vdW-DF gives Mo$_{3}$WO$_{12}$ (Cm) (-2.4% biaxial strain parallel to (001)) a computed electronic band gap of 0.5 eV.

HSE06 gives BaPt$_{3}$Ag$_{2}$ (P6/mmm) (cell parameters taken from BaPt$_{3}$Cu$_{2}$) a computed electronic band gap of 0.0 eV.

HSE06 predicts that SrMgAg$_{2}$Ga$_{2}$ (P-3m1) has a computed electronic band gap of 0.0 eV.

r2SCAN predicts that Ba$_{2}$GeS$_{4}$ (P2$_{1}$/m) has a computed electronic band gap of 2.9 eV.

HSEsol gives MgCdAt$_{4}$ (I4$_{1}$/a) a computed electronic band gap of 2.4 eV.

AM05 predicts that Sc$_{2}$Se$_{3}$ (Pnma) has a computed electronic band gap of 0.0 eV. In the lab, Sc2Se3 (Fddd) shows a band gap of 2.13 eV.

r2SCAN gives BaMgSe$_{2}$ (Cmcm) (cell parameters taken from BaMgS$_{2}$) a computed electronic band gap of 2.2 eV.

MS2 predicts that Ba$_{2}$SrHf$_{2}$O$_{7}$ (I4/mmm) has a computed electronic band gap of 3.9 eV.

HSE12 gives ZrMo$_{2}$Se$_{8}$ (C2/m) a computed electronic band gap of 0.0 eV.

HSE06 predicts that Ba$_{2}$IrZnN (P4/mmm) (ε = +2% along [110], all other strain components zero) has a computed electronic band gap of 0.0 eV.

SOGGA11-X predicts that delafossite AgAlO2 (R-3m) (-2.25% uniaxial strain along [1-100], other dimensions held) has a computed electronic band gap of 4.9 eV. Experiment gives unstrained AgAlO2 (3-layer polytype, R-3m) a band gap of 3.2 eV (powder, diffuse reflectance).

HSE06 predicts that VMo5Ge2 (P-4m2) (on the lattice of TiMo5Ge2) has a computed electronic band gap of 0.0 eV.

HISS predicts that Ti$_{2}$VSi$_{3}$ (Amm2) (under 12 GPa pressure) has a computed electronic band gap of 0.0 eV.

WC gives RuCuAl$_{6}$ (Cmmm) a computed electronic band gap of 0.0 eV.

r2SCAN+D3(BJ) predicts that Mg3ZnO4 (P-43m) has a computed electronic band gap of 3.4 eV.

HSE06 predicts that Al$_{5}$P$_{2}$As$_{3}$ (I-4m2) ((110)-plane biaxial strain: +2%, cell clamped out of plane) has a computed electronic band gap of 2.1 eV.

r2SCAN predicts that K2Ag2ThS4 (C2/m) has a computed electronic band gap of 1.9 eV.

HSE06 gives CaC$_{2}$ (C2/c) (cell parameters taken from SrC$_{2}$) a computed electronic band gap of 3.8 eV.

HISS predicts that SnHfS$_{2}$Se$_{2}$ (C2) has a computed electronic band gap of 1.4 eV.

ωB97X gives Hg3Ga3Te2SeI3 (P31m) a computed electronic band gap of 5.6 eV.

HSEsol predicts that TiZr$_{2}$S$_{3}$Se$_{3}$ (P3m1) has a computed electronic band gap of 0.9 eV.

BEEF-vdW gives SrAuSn (P4/nmm) a computed electronic band gap of 0.0 eV.

evGW0@r2SCAN predicts that Na3In3SeS5 (P31m) (at 2 GPa) has a computed electronic band gap of 3.3 eV.

evGW0@r2SCAN predicts that Ge$_{2}$Sn$_{3}$S$_{4}$Se$_{6}$ (P3m1) has a computed electronic band gap of 0.8 eV.